DFT results

Crystal & Space group & Case & Method & Theoretical smallest direct gap [eV] & lab value \\
\hline
Pb$_2$O$_3$ & No. 14 & - & AM05 & 1.260 & - \\
InKSe$_2$ & No. 164 & at the lattice parameters of KScSe$_2$ & DFT-r2SCAN & 1.986 & InKSe2 (C2/c): optical gap = 2.71 eV (at an unstated temperature, from a Tauc plot of absorption, on a film) \\